{"formula": "Ga3Ge4Pt4Ti", "sg": "P-43m, no. 215", "xc": "DFT-PBEsol", "electronic DOS in a window of about ±0.4 eV centered on the Fermi energy [states/eV per atom]": 0.367}
{"formula": "Co4AlSi3", "sg": "Im-3m", "xc": "DFT (r2SCAN)", "electronic DOS in a window of about ±0.4 eV centered on the Fermi energy [states/eV per atom]": 0.158, "spin polarisation of the electronic states near the Fermi level [%]": 48.49, "largest normal-mode wavenumber at the simulation cell's Brillouin-zone center [1/cm]": 416.4, "highest spin moment of any atom [Bohr magnetons]": 0.882, "ΔH_mix relative to CoSi (Pm-3m) and CoAl (Pm-3m) [meV/atom]": -76.31}
{"formula": "W4Nb7Mo", "sg": "I4/mmm", "case": "on the lattice of Ta4Nb7Mo", "xc": "BEEF-vdW", "electronic DOS in a window of about ±0.4 eV centered on the Fermi energy [states/eV per atom]": 0.948}
{"formula": "NbB", "sg": "P21/m", "xc": "r²SCAN+SOC", "electronic DOS in a window of about ±0.4 eV centered on the Fermi energy [states/eV per atom]": 0.233}
{"formula": "CrPdPt2", "sg": "P4/mmm, no. 123", "xc": "hybrid DFT (HSE06)", "electronic DOS in a window of about ±0.4 eV centered on the Fermi energy [states/eV per atom]": 0.697, "spin polarisation of the electronic states near the Fermi level [%]": 47.98, "highest spin moment of any atom [Bohr magnetons]": 3.551}
{"formula": "ordered PbSe0.75S1.25", "sg": "Cm, no. 8", "xc": "rSCAN", "electronic DOS in a window of about ±0.4 eV centered on the Fermi energy [states/eV per atom]": 0.413}
{"formula": "Fe3GaSi2", "sg": "P4/mmm, no. 123", "xc": "DFT (r2SCAN)", "electronic DOS in a window of about ±0.4 eV centered on the Fermi energy [states/eV per atom]": 0.555, "largest normal-mode wavenumber at the simulation cell's Brillouin-zone center [1/cm]": 460.7}
{"formula": "AlB2-type MgB2", "sg": "P6/mmm", "xc": "r²SCAN+D3(BJ)", "electronic DOS in a window of about ±0.4 eV centered on the Fermi energy [states/eV per atom]": 0.212, "Drude plasma energy ħω_p averaged over directions [eV]": 7.195, "basal-plane Drude plasma energy ħω_p [eV]": 7.311, "Drude ħω_p (c-axis component) [eV]": 6.957, "ρ_0λ averaged over transport directions [10⁻¹⁶ Ω m²]": 9.104, "basal-plane resistivity scaling figure of merit (ρ_0λ) [10⁻¹⁶ Ω m²]": 8.525, "measured": "plasma energy = 6.3 eV (roughly, along c, from the spectral weight below 1.7 eV, at room temperature, by ellipsometry and reflectivity, on a single crystal), plasma energy = 6.3 eV (in the basal plane, 295 K, ellipsometry and reflectivity)"}
{"formula": "Bi5O12Ti2", "sg": "C2/m, no. 12", "xc": "rVV10", "electronic DOS in a window of about ±0.4 eV centered on the Fermi energy [states/eV per atom]": 0.186}
{"formula": "BaLa3Al8", "sg": "P3m1", "xc": "TM", "electronic DOS in a window of about ±0.4 eV centered on the Fermi energy [states/eV per atom]": 0.609}
{"formula": "Ag4AlInSc6", "sg": "I4/mmm, no. 139", "case": "keeping the Sc6Cu4AlIn lattice", "xc": "r²SCAN+rVV10", "electronic DOS in a window of about ±0.4 eV centered on the Fermi energy [states/eV per atom]": 0.687}
{"formula": "TaCu2", "sg": "Fmmm", "xc": "vdW-DF-cx", "electronic DOS in a window of about ±0.4 eV centered on the Fermi energy [states/eV per atom]": 0.728}
{"formula": "Se8SiV4", "sg": "F-43m, no. 216", "xc": "DFT (LDA)", "electronic DOS in a window of about ±0.4 eV centered on the Fermi energy [states/eV per atom]": 0.666, "spin polarisation of the electronic states near the Fermi level [%]": 2.47, "highest spin moment of any atom [Bohr magnetons]": 0.404}
{"formula": "Ni3Ti2", "sg": "C2/m, no. 12", "xc": "AM05", "electronic DOS in a window of about ±0.4 eV centered on the Fermi energy [states/eV per atom]": 0.899}
{"formula": "Nb2Pd3Pt3", "sg": "C222, no. 21", "xc": "r²SCAN+rVV10", "electronic DOS in a window of about ±0.4 eV centered on the Fermi energy [states/eV per atom]": 0.493}
{"formula": "AsMn3Pd", "sg": "P-4m2, no. 115", "xc": "hybrid DFT (HSE06)", "electronic DOS in a window of about ±0.4 eV centered on the Fermi energy [states/eV per atom]": 0.243, "highest spin moment of any atom [Bohr magnetons]": 4.585}
{"formula": "ordered La3As1.5P0.5", "sg": "Cm, no. 8", "xc": "r²SCAN+D3(BJ)-ATM", "electronic DOS in a window of about ±0.4 eV centered on the Fermi energy [states/eV per atom]": 0.770, "ΔH_mix relative to La3P2 (P-3m1) and La3As2 (P-3m1) [meV/atom]": 1.635}
{"formula": "BiInSbTe", "sg": "P-1, no. 2", "xc": "hybrid DFT (HSE06)", "electronic DOS in a window of about ±0.4 eV centered on the Fermi energy [states/eV per atom]": 0.261}
{"formula": "N3PSr4", "sg": "Cm, no. 8", "xc": "hybrid DFT (HSE06)", "electronic DOS in a window of about ±0.4 eV centered on the Fermi energy [states/eV per atom]": 0.375}
{"formula": "spinel MgO4Ti2", "case": "+2% uniaxial strain parallel to [001]", "xc": "vdW-DF-C09", "electronic DOS in a window of about ±0.4 eV centered on the Fermi energy [states/eV per atom]": 0.595, "strain energy E_s [meV/atom]": 1.621, "uniaxial normal stress (compression negative) [GPa]": 2.386}
{"formula": "Pb3SiGe4", "sg": "Pmm2", "xc": "DFT-PBEsol", "electronic DOS in a window of about ±0.4 eV centered on the Fermi energy [states/eV per atom]": 0.220, "VRH shear modulus G [GPa]": 19.45, "Young's modulus E in the Hill approximation [GPa]": 51.35, "largest normal-mode wavenumber at the simulation cell's Brillouin-zone center [1/cm]": 334.7, "ΔH_mix relative to Pb3Ge5 (Pmm2) and Pb3Si5 (Pmm2) [meV/atom]": 4.022, "polycrystalline Poisson's ratio ν (Hill average)": 0.320}
{"formula": "NbSn3S2Se6", "sg": "P3m1", "case": "on the lattice of NbMo3S2Se6", "xc": "DFT (LDA)", "electronic DOS in a window of about ±0.4 eV centered on the Fermi energy [states/eV per atom]": 0.588}
{"formula": "Cd3Hf2In6La", "sg": "C2/m, no. 12", "xc": "DFT-PBEsol", "electronic DOS in a window of about ±0.4 eV centered on the Fermi energy [states/eV per atom]": 0.387, "VRH shear modulus G [GPa]": 42.22, "Young's modulus E in the Hill approximation [GPa]": 107.4, "polycrystalline Poisson's ratio ν (Hill average)": 0.272, "polycrystalline P-wave velocity [km/s]": 3.775, "polycrystalline shear wave velocity [km/s]": 2.114}
{"formula": "MgPd3", "sg": "R-3m, no. 166", "xc": "DFT-PBEsol", "electronic DOS in a window of about ±0.4 eV centered on the Fermi energy [states/eV per atom]": 0.835, "largest normal-mode wavenumber at the simulation cell's Brillouin-zone center [1/cm]": 267.6}